Computed values

- Ba (barium metal) (P6₃/mmc, No. 194): GGA-PBEsol mass density 3.866 g/cm3, ⟨d_NN⟩ 4.361 Å, a 4.377 Å, cell parameter along the c axis 14.22 Å, ⟨d⟩ from the Ba site to its 12 NNs 4.369 Å [observed: Ba (Im-3m): density 3.6 g/cm³ (298 K, from structural data)]
- WMo (Cmmm), +2% biaxial strain in the (100) plane, other dimensions held: EAM (force field) lowest optical phonon frequency at Γ (imaginary shown as negative) 142.4 cm^-1
- Ba₂MnFeO₆ (P4/mmm, No. 123): GGA-PBE near-Fermi-level density of states (DOS, window half-width ≈ 0.2 eV) 0.297 states/eV per atom, spin polarization ratio near the Fermi energy 59.40 %, highest spin moment of any atom 2.986 μB
- SrZrO₃ (SZO) (Pm3̄m, No. 221), on the lattice of SrTiO3: GGA-PBEsol ⟨d_NN⟩ 2.108 Å, ⟨d⟩ from the Zr site to its 6 NNs 1.946 Å
- K₃Re₂OBr₁₀ (I4/mmm, No. 139): GGA-PBEsol cell volume per atom 30.1 Å^3/atom
- Fe3TlTe3 (P63/m), +1% uniaxial strain along [0001]: PET-OMat-S (machine-learned potential) strain-induced change in total energy 0.329 meV/atom, applied uniaxial stress (σ > 0 for tension) 0.449 GPa
- Ga₅Al₃P₄As₄ (Cm, No. 8): SevenNet-l3i5+D3(BJ) (machine-learned potential) bulk modulus B 76 GPa
- VO₂ (vanadium dioxide) (Fm3̄m, No. 225): vdW-DF-cx+U bulk modulus B 260 GPa [observed: VO2 (monoclinic M1, P21/c): bulk modulus 194 GPa (single crystal, 300 K, single-crystal XRD equation of state)]
- 1T-hafnium diselenide, -0.8% uniaxial strain along [11-20]: HSE06@PBE computed minimum direct energy gap 2.150 eV [observed: unstrained HfSe2 (1T, P-3m1): smallest direct gap 2.02 eV (reflectivity)]
- InBP₂ (R3m, No. 160), +2.4% biaxial strain in the (0001) plane: GGA-PBE relative change in the (0001) interplanar spacing -0.953 %
- MnFeGe₄ (I422, No. 97), +2% biaxial strain in the (100) plane, other dimensions held: GGA-PBEsol computed bandgap 0.00 eV
- tetragonal PbTiO3 (P4mm), -1.5% uniaxial strain along [110]: RPBE computed minimum direct energy gap 2.872 eV